W3MoFe8 (P3m1) by PBE (remark: doubtful) => lattice parameter along the a axis 4.665 Å, cell length c 7.779 Å, ρ_calc 12.39 g/cm3, mean nearest-neighbour distance 2.444 Å, minimum distance from Fe to its nearest neighbors 2.276 Å, distance from Fe to its farthest first-shell neighbor 2.388 Å
NiAs-type TiS by PBEsol => lattice parameter along the a axis 3.208 Å, cell length c 6.415 Å, ρ_calc 4.642 g/cm3, mean nearest-neighbour distance 2.450 Å, minimum distance from Ti to its nearest neighbors 2.450 Å, distance from Ti to its farthest first-shell neighbor 2.450 Å; vs expt.: a = 3.3, c = 6.44 Å (NiAs type, X-ray diffraction), density = 4.46 g/cm³ (hexagonal, theoretical density)
ReV3S8 (P-6m2), pressurized to 1.5 GPa by PBE+D3(BJ) => lattice parameter along the a axis 3.126 Å, cell length c 22.68 Å, ρ_calc 5.153 g/cm3, mean nearest-neighbour distance 2.347 Å, mean V-site bond distance (CN = 6) 2.334 Å
Sn2CoSrO6 (C2/c) by PBE+U => lattice parameter along the a axis 10.84 Å, unit-cell parameter b 9.285 Å, cell length c 5.495 Å, interaxial angle β in the conventional cell 95.10 degrees
SnSi2 (C2/m), +2% [001] uniaxial strain by PBEsol => lattice parameter along the a axis 17.65 Å, unit-cell parameter b 3.974 Å, cell length c 8.473 Å, ρ_calc 4.019 g/cm3, mean nearest-neighbour distance 2.448 Å, minimum distance from Sn to its nearest neighbors 2.579 Å
NaBr2F (P4/mmm) by LDA => lattice parameter along the a axis 3.481 Å, cell length c 7.189 Å, ρ_calc 3.847 g/cm3, mean nearest-neighbour distance 2.390 Å, minimum distance from Br to its nearest neighbors 2.335 Å, distance from Br to its farthest first-shell neighbor 2.427 Å
covellite CuS (P63/mmc) by PBEsol => lattice parameter along the a axis 3.743 Å, cell length c 16.18 Å, ρ_calc 4.851 g/cm3, mean nearest-neighbour distance 2.175 Å; vs expt.: a = 3.792, c = 16.34 Å (covellite, 298 K, X-ray diffraction), density = 4.68 g/cm³
η-Sn4Au (Ccce) by PBE => lattice parameter along the a axis 6.683 Å, unit-cell parameter b 11.99 Å, cell length c 6.563 Å, ρ_calc 8.486 g/cm3, mean nearest-neighbour distance 2.909 Å, minimum distance from Sn to its nearest neighbors 2.909 Å; vs expt.: a = 6.547, b = 11.757, c = 6.496 Å (X-ray diffraction, on the paper's own axes); Sn4Au (η, PtSn4 type, Aea2): density = 9.2 g/cm³
L12 AuCu3 (Pm-3m) by PBEsol => lattice parameter along the a axis 3.713 Å, ρ_calc 12.57 g/cm3, mean nearest-neighbour distance 2.626 Å; vs expt.: a = 3.749 Å (Cu3Au I, single crystal, 298 K, X-ray diffraction)
MoWS4 (P-6m2) by rev-vdW-DF2 => lattice parameter along the a axis 3.168 Å, cell length c 12.36 Å, ρ_calc 6.304 g/cm3, mean nearest-neighbour distance 2.413 Å, minimum distance from W to its nearest neighbors 2.416 Å, distance from W to its farthest first-shell neighbor 2.416 Å
MnMgO2 (C2/m) by r2SCAN => lattice parameter along the a axis 5.232 Å, unit-cell parameter b 3.050 Å, cell length c 5.326 Å, ρ_calc 4.601 g/cm3, mean nearest-neighbour distance 2.127 Å, interaxial angle β in the conventional cell 109.2 degrees
MnSe2 (Pa-3), FM ordering by PBE => lattice parameter along the a axis 5.894 Å, ρ_calc 6.905 g/cm3, mean nearest-neighbour distance 2.441 Å
orthorhombic NiTiSi by PBE => lattice parameter along the a axis 6.147 Å, unit-cell parameter b 3.662 Å, cell length c 7.020 Å; vs expt.: a = 6.139 Å (powder, Guinier X-ray diffraction, on the paper's own axes)
IrCu3 (Cmmm), at 8 GPa by r2SCAN => lattice parameter along the a axis 2.661 Å, unit-cell parameter b 4.350 Å, cell length c 8.425 Å, ρ_calc 13.04 g/cm3, mean nearest-neighbour distance 2.445 Å, minimum distance from Ir to its nearest neighbors 2.550 Å
Li2Ga (Cmcm) by r2SCAN => lattice parameter along the a axis 4.504 Å, cell length c 4.309 Å, ρ_calc 3.064 g/cm3, distance from Li to its farthest first-shell neighbor 3.276 Å; vs expt.: a = 4.562, b = 9.542, c = 4.364 Å (diffraction, on the paper's own axes)
KScNb2O6 (P4/mmm) by r2SCAN => lattice parameter along the a axis 3.994 Å, cell length c 7.886 Å, ρ_calc 4.828 g/cm3, mean nearest-neighbour distance 2.133 Å
AlGaNP (Pmm2), under biaxial strain of -0.5% in the (001) plane by PBE => lattice parameter along the a axis 3.492 Å, unit-cell parameter b 3.555 Å, cell length c 4.974 Å, ρ_calc 3.810 g/cm3, mean nearest-neighbour distance 2.080 Å, minimum distance from P to its nearest neighbors 2.288 Å
Sn2PbBaO6 (I-42m), under biaxial strain of +1.5% in the (001) plane by PBE => lattice parameter along the a axis 5.933 Å, cell length c 8.316 Å, ρ_calc 7.691 g/cm3, mean nearest-neighbour distance 2.229 Å, minimum distance from O to its nearest neighbors 2.079 Å, distance from O to its farthest first-shell neighbor 2.121 Å
Nb4C3Hf (P6_3/mmc), under biaxial strain of +1.5% in the (0001) plane by PBEsol => lattice parameter along the a axis 3.170 Å, cell length c 25.13 Å, ρ_calc 8.904 g/cm3, mean nearest-neighbour distance 2.315 Å, minimum distance from Nb to its nearest neighbors 2.170 Å, distance from Nb to its farthest first-shell neighbor 2.248 Å
Re2WMoO12 (P4mm) by PBEsol => lattice parameter along the a axis 5.316 Å, cell length c 7.582 Å, ρ_calc 6.543 g/cm3, mean nearest-neighbour distance 1.835 Å, minimum distance from W to its nearest neighbors 1.824 Å, distance from W to its farthest first-shell neighbor 1.995 Å
Sn3ZnO4 (P4mm), pressurized to 4.5 GPa by r²SCAN+rVV10 => lattice parameter along the a axis 3.776 Å, cell length c 8.552 Å, ρ_calc 6.612 g/cm3, mean nearest-neighbour distance 2.111 Å, minimum distance from Sn to its nearest neighbors 2.180 Å, distance from Sn to its farthest first-shell neighbor 2.225 Å
AlIn6P5As2 (R3m) by PBEsol => lattice parameter along the a axis 4.152 Å, cell length c 71.34 Å, ρ_calc 4.773 g/cm3, mean nearest-neighbour distance 2.527 Å, minimum distance from In to its nearest neighbors 2.536 Å, distance from In to its farthest first-shell neighbor 2.624 Å
SnGeSi6 (P-42m) by PBE => lattice parameter along the a axis 5.644 Å, cell length c 5.655 Å, ρ_calc 3.317 g/cm3, mean nearest-neighbour distance 2.422 Å
Ni3Pt2Co3 (P-4m2), under biaxial strain of -0.8% in the (001) plane by LDA => lattice parameter along the a axis 3.541 Å, cell length c 7.190 Å, ρ_calc 13.68 g/cm3, mean nearest-neighbour distance 2.504 Å, minimum distance from Co to its nearest neighbors 2.504 Å, distance from Co to its farthest first-shell neighbor 2.531 Å
MoN (P6_3/mmc) by r2SCAN => lattice parameter along the a axis 2.845 Å, cell length c 11.39 Å, ρ_calc 9.142 g/cm3, mean nearest-neighbour distance 2.156 Å; vs expt.: MoN (hexagonal): density = 9.2 g/cm³ (298 K)
Ba8NBi4F (C2/m), +1% [001] uniaxial strain by LDA => lattice parameter along the a axis 18.89 Å, unit-cell parameter b 5.273 Å, cell length c 10.62 Å, ρ_calc 6.436 g/cm3, mean nearest-neighbour distance 2.989 Å, minimum distance from Bi to its nearest neighbors 3.387 Å
SrMgNi4O8 (I-4m2), spins ferromagnetic by PBEsol => lattice parameter along the a axis 5.485 Å, cell length c 11.30 Å, ρ_calc 4.636 g/cm3, mean nearest-neighbour distance 1.891 Å
ZnCo (P-6m2) by PBEsol => lattice parameter along the a axis 2.558 Å, cell length c 4.101 Å, ρ_calc 8.884 g/cm3, mean nearest-neighbour distance 2.527 Å, minimum distance from Co to its nearest neighbors 2.527 Å, distance from Co to its farthest first-shell neighbor 2.558 Å
4Hb-TaSe2 (P6_3/mmc) by PBE+D3(BJ) => lattice parameter along the a axis 3.427 Å, cell length c 24.55 Å, ρ_calc 9.014 g/cm3, mean nearest-neighbour distance 2.594 Å, minimum distance from Ta to its nearest neighbors 2.593 Å, distance from Ta to its farthest first-shell neighbor 2.594 Å; vs expt.: a = 3.46, c = 25.188 Å (4Hb); TaSe2 (α): density = 8.6 g/cm³
SnSi6C7 (R3m), under biaxial strain of +1% in the (0001) plane by r2SCAN => lattice parameter along the a axis 3.180 Å, cell length c 54.19 Å, ρ_calc 3.897 g/cm3, mean nearest-neighbour distance 1.896 Å, minimum distance from C to its nearest neighbors 1.840 Å, distance from C to its farthest first-shell neighbor 2.053 Å
cubic perovskite SnBaO3, +1% [111] uniaxial strain by PBEsol => lattice parameter along the a axis 4.135 Å, ρ_calc 7.140 g/cm3, mean nearest-neighbour distance 2.236 Å, minimum distance from Ba to its nearest neighbors 2.912 Å, distance from Ba to its farthest first-shell neighbor 2.936 Å, avg. transverse strain ε_T -0.236 %; vs expt.: unstrained SnBaO3 (Pm-3m): density = 7.24 g/cm³; unstrained SnBaO3 (cubic, Pm-3m): a = 4.116 Å
18H-SiC (P3m1), +2% biaxial strain in the (11-20) plane by PBEsol => lattice parameter along the a axis 3.122 Å, cell length c 46.27 Å, ρ_calc 3.110 g/cm3, mean nearest-neighbour distance 1.898 Å, minimum distance from Si to its nearest neighbors 1.898 Å, distance from Si to its farthest first-shell neighbor 1.928 Å; vs expt.: unstrained SiC (19H, P3m1): a = 3.079, c = 47.85 Å; unstrained SiC (4-layer polytype, P63mc): density = 3.21 g/cm³ (ceramic, sintered, mixed 4H/6H, powder with 0.6 wt% O)